Task: estimate the MS1 result for neutral V<sub>Mo</sub> in intermetallic MoCo<sub>2</sub>Ni [I4/mmm, No. 139] (32 atoms per supercell).
Answer: density of states within about 0.4 eV of the Fermi level 0.842 states/eV per atom, spin polarisation near the Fermi level -22.62 %, net spin moment of the cell 16.12 μB and largest spin moment on one atom 1.461 μB

Q: What does HSE06 hybrid DFT give for neutral V<sub>Ge</sub> (4-fold site) in strontium copper aluminum germanide (Sr<sub>2</sub>Cu<sub>4</sub>AlGe<sub>3</sub>) [P-4m2, No. 115] (30 atoms per supercell)?
A: The density of states within about 0.4 eV of the Fermi level is 0.387 states/eV per atom.

Task: estimate the vdW-DF3-opt1 result for Ag3AsO4 [P-43n].
Answer: density of states within about 0.4 eV of the Fermi level 0.318 states/eV per atom

Q: What does DFT-LDA give for neutral Ca<sub>i</sub> in ordered Ba<sub>0.5</sub>Ca<sub>0.5</sub>CuSi [P-3m1, No. 164] (24 atoms per supercell)?
A: The density of states within about 0.4 eV of the Fermi level is 0.524 states/eV per atom.

Task: estimate the r2SCAN meta-GGA result for neutral V<sub>W</sub> (site 1 of 2) in zirconium tungsten nitride (Zr<sub>3</sub>W<sub>3</sub>N<sub>4</sub>) [C2, No. 5] (30 atoms per supercell).
Answer: density of states within about 0.4 eV of the Fermi level 0.352 states/eV per atom

Task: estimate the r2SCAN meta-GGA result for Cu<sub>Pd</sub> (next to 4 Ca and 8 Pd) in intermetallic CaTaPd<sub>6</sub> [P4/mmm, No. 123] (sublattice concentration 1/24) (remark: doubtful).
Answer: density of states within about 0.4 eV of the Fermi level 0.190 states/eV per atom

Q: What does DFT (PBEsol) give for In<sub>Mo</sub> in majindeite (Mg<sub>2</sub>Mo<sub>3</sub>O<sub>8</sub>) (sublattice concentration 1/6)?
A: The density of states within about 0.4 eV of the Fermi level is 0.168 states/eV per atom.

Task: estimate the optB88-vdW result for titanium oxide (Ti<sub>5</sub>O) [C2/c, No. 15].
Answer: density of states within about 0.4 eV of the Fermi level 0.917 states/eV per atom

Q: What does r2SCAN meta-GGA give for Mg5Au4Ge [P4/mmm] (remark: doubtful)?
A: The density of states within about 0.4 eV of the Fermi level is 0.254 states/eV per atom.

Task: estimate the vdW-DF2 result for Fe substituting for Co in CoPtGe2 [P21/m] (1 in 8).
Answer: density of states within about 0.4 eV of the Fermi level 0.371 states/eV per atom

Q: What does TM give for intermetallic ScPtGaAl [Cmc2<sub>1</sub>, No. 36]?
A: The density of states within about 0.4 eV of the Fermi level is 0.397 states/eV per atom.

Task: estimate the vdW-DF-C09 result for C14 Laves phase ZrRe<sub>2</sub>.
Answer: density of states within about 0.4 eV of the Fermi level 0.950 states/eV per atom

Q: What does DFT (PBEsol) give for intermetallic Mg<sub>7</sub>YZn<sub>5</sub> [Cm, No. 8]?
A: The density of states within about 0.4 eV of the Fermi level is 0.332 states/eV per atom.

Q: What does DFT-LDA give for AlB2-type MgB<sub>2</sub>?
A: The density of states within about 0.4 eV of the Fermi level is 0.230 states/eV per atom.

Task: estimate the DFT-LDA result for Zr substituting for Sc (8-fold site) in Sc3PtNi2 [P4/mmm] (1 in 12).
Answer: density of states within about 0.4 eV of the Fermi level 0.723 states/eV per atom

Q: What does MS0 give for barium chromium sulfide (BaCrS<sub>3</sub>) [P6<sub>3</sub>/mmc, No. 194]?
A: The density of states within about 0.4 eV of the Fermi level is 0.472 states/eV per atom, the spin polarisation near the Fermi level is 47.68 % and the largest spin moment on one atom is 2.291 μB.

Q: What does SOGGA11 give for intermetallic NiCu<sub>2</sub>Sn<sub>4</sub> [C2/m, No. 12]?
A: The density of states within about 0.4 eV of the Fermi level is 0.392 states/eV per atom.

Task: estimate the HSE06 hybrid DFT result for Ca4Ag3AuPb8 [I-42m].
Answer: density of states within about 0.4 eV of the Fermi level 0.394 states/eV per atom

Task: estimate the DFT (PBEsol) result for Ge<sub>Nb</sub> in copper niobium oxide (Cu<sub>3</sub>Nb<sub>2</sub>O<sub>8</sub>) [P-1, No. 2] (sublattice concentration 1/4) (remark: not the ground state; doubtful).
Answer: density of states within about 0.4 eV of the Fermi level 0.341 states/eV per atom and net spin moment of the cell 4.145 μB

Task: estimate the r2SCAN+rVV10 result for In<sub>Al</sub> (next to 10 Al and 3 Co) in intermetallic Co<sub>2</sub>Al<sub>5</sub> [P6<sub>3</sub>/mmc, No. 194] (sublattice concentration 1/20).
Answer: density of states within about 0.4 eV of the Fermi level 0.266 states/eV per atom

Q: What does r2SCAN meta-GGA give for Cl<sub>Se</sub> (site 1 of 2) in Mo1 Nb2 Se2 Te4 [P3m1, No. 156] (sublattice concentration 1/8) (remark: doubtful: the cells may differ in a second way, such as a distortion that only some of them made, so their differences needn't come from the stated change)?
A: The density of states within about 0.4 eV of the Fermi level is 0.660 states/eV per atom.

Q: What does MS-PBEl give for O<sub>C</sub> (site 2 of 4) in hafnium titanium carbide (Hf<sub>5</sub>Ti<sub>2</sub>C<sub>7</sub>) [P-1, No. 2] (sublattice concentration 1/14)?
A: The density of states within about 0.4 eV of the Fermi level is 0.154 states/eV per atom.

Task: estimate the DFT (PBEsol) result for As<sub>Cr</sub> in L12 CrPt<sub>3</sub> [Pm-3m, No. 221] (sublattice concentration 1/8).
Answer: density of states within about 0.4 eV of the Fermi level 1.098 states/eV per atom, spin polarisation near the Fermi level 54.09 %, net spin moment of the cell 19.41 μB and largest spin moment on one atom 2.745 μB

Task: estimate the MS1 result for ZrNi2Si2 [I4/mmm].
Answer: density of states within about 0.4 eV of the Fermi level 0.592 states/eV per atom

Task: estimate the r2SCAN+D3(BJ) result for intermetallic Sr<sub>2</sub>PdAuZn<sub>2</sub> [Pmc2<sub>1</sub>, No. 26].
Answer: density of states within about 0.4 eV of the Fermi level 0.492 states/eV per atom and energy of mixing from SrPdZn and SrAuZn in the Pnma structure 4.051 meV/atom

Task: estimate the HSE06 hybrid DFT result for a neutral Zr vacancy in La3ZrO [Pm-3m] (40-atom cell).
Answer: density of states within about 0.4 eV of the Fermi level 0.798 states/eV per atom

Q: What does MS-PBEl give for Co<sub>Cr</sub> (12-fold site) in Cr1 La1 O1 Se2 [C2/m, No. 12] (sublattice concentration 1/6)?
A: The density of states within about 0.4 eV of the Fermi level is 0.077 states/eV per atom, the spin polarisation near the Fermi level is 51.07 %, the net spin moment of the cell is 15.22 μB and the largest spin moment on one atom is 2.998 μB.

Task: estimate the DFT (PBEsol) result for Ni<sub>Ga</sub> in B2 CoGa [Pm-3m, No. 221] (sublattice concentration 1/16).
Answer: density of states within about 0.4 eV of the Fermi level 0.661 states/eV per atom

Task: estimate the MS-B86bl result for Li substituting for Ag in RhAgF6 [R-3] (1 in 4).
Answer: density of states within about 0.4 eV of the Fermi level 0.439 states/eV per atom, spin polarisation near the Fermi level -81.16 %, net spin moment of the cell 7.997 μB and largest spin moment on one atom 0.908 μB

Q: What does HISS give for Y substituting for Ca in CaCo4P2 [P42/mnm] (1 in 4)?
A: The density of states within about 0.4 eV of the Fermi level is 0.425 states/eV per atom.

Task: estimate the DFT-LDA result for half-Heusler MnPtSn.
Answer: density of states within about 0.4 eV of the Fermi level 0.649 states/eV per atom, spin polarisation near the Fermi level -15.91 % and largest spin moment on one atom 3.506 μB
In experiments on it, the ordered moment is 3.52 μB (cubic half-Heusler, for Mn, 2 K, powder neutron diffraction).

Task: estimate the r2SCAN meta-GGA result for S<sub>As</sub> in rock salt InAs (sublattice concentration 1/16) (remark: doubtful).
Answer: density of states within about 0.4 eV of the Fermi level 0.482 states/eV per atom